Q: What does CHGNet 0.3.0 (machine-learned potential) give for GaIn<sub>3</sub>P<sub>2</sub>As<sub>2</sub> [#38] (under an applied pressure of 2 GPa)?
A: The cell volume per atom is 25.3 Å^3/atom.

Q: What does GFN1-xTB (tight binding) give for CSi<sub>3</sub> [#156] ([0001] axis strained uniaxially by -1.2%)?
A: The cell volume per atom is 16.2 Å^3/atom.

Task: estimate the DFT (PBEsol) result for Al<sub>4</sub>Ni<sub>3</sub>Pt [#123] ([110] axis strained uniaxially by -3%).
Answer: cell volume per atom 12.3 Å^3/atom

Task: estimate the DFT (PBEsol) result for Fe2PtCo [Pmm2].
Answer: cell volume per atom 12.2 Å^3/atom

Q: What does DFT (PBEsol) give for CrGa4 [Im-3m]?
A: The cell volume per atom is 17.5 Å^3/atom.

Q: What does DFT (PBEsol) give for covellite copper(II) sulfide [#194]?
A: The cell volume per atom is 16.4 Å^3/atom.
Experimentally, it has a volume of 17.01 Å³/atom (diffraction).

Task: estimate the MACE-MPA-0 (machine-learned potential) result for Pb<sub>2</sub>AlCo<sub>2</sub> [#164] ((0001) in-plane biaxial strain of +2%) (remark: doubtful: it relaxed to a cell whose proportions differ from the given one's by over 8%).
Answer: cell volume per atom 21.3 Å^3/atom

Q: What does DFT (r2SCAN) give for Cd3Be3S5Se [P3m1]?
A: The cell volume per atom is 20.1 Å^3/atom.